Within DFT-PBEsol, DyIrSi3 (I4mm) (-2% uniaxial strain along [100]) is found to have a volume per atom of 17 A^3/atom.
Within r²SCAN+rVV10, SnSeTe (No. 186) is found to have a volume per atom of 29 A^3/atom.
Within DFT-r2SCAN, ZrPd₂Au (No. 139) is found to have a volume per atom of 17 A^3/atom.
RuZnGaAl (No. 216) was studied in r²SCAN+D3(BJ)-ATM, where its volume per atom equals 14 A^3/atom.
Cd3HgSeTe3 (R3m) was studied in vdW-DF2, where its volume per atom equals 38 A^3/atom.
Cd₂HgSSe₂ (No. 156) was studied in DFT (LDA), where its volume per atom equals 26 A^3/atom.
Within MS0, Y₂IrAgC (No. 123) is found to have a volume per atom of 19 A^3/atom.
hcp Mn (No. 194) was studied in DFT-HSE06, where its volume per atom equals 10 A^3/atom. In the lab, Mn (I-43m) shows a volume of 12.21 Å³/atom (298 K, diffraction).
Within AM05, Ca2SnO4 (Pbam) is found to have a volume per atom of 13 A^3/atom. When it is measured, the volume is 13.02 Å³/atom (diffraction).
Within MACE-MPA-0 (machine-learned potential), Li₃SbS₄ (No. 215) ((001) plane strained biaxially by +0.5%) is found to have a volume per atom of 23 A^3/atom.
Pb₂ZnO₂Cl₂ (No. 12) was studied in DFT (LDA), where its volume per atom equals 19 A^3/atom.
Within r²SCAN+SOC, WV2C3 (Cm) is found to have a volume per atom of 10 A^3/atom.
Within DFT-PBEsol, Ag₂Au₄In (No. 8) is found to have a volume per atom of 17 A^3/atom.
MgScAlO₄ (No. 160) was studied in r²SCAN+rVV10, where its volume per atom equals 11 A^3/atom.
RbCdBiBr₃Cl₃ (No. 1) was studied in SOGGA, where its volume per atom equals 35 A^3/atom.
Within DFT-PBEsol, Ti2Pt2NiCuAl2 (P-4m2) (-3% uniaxial strain along [001]) is found to have a volume per atom of 14 A^3/atom.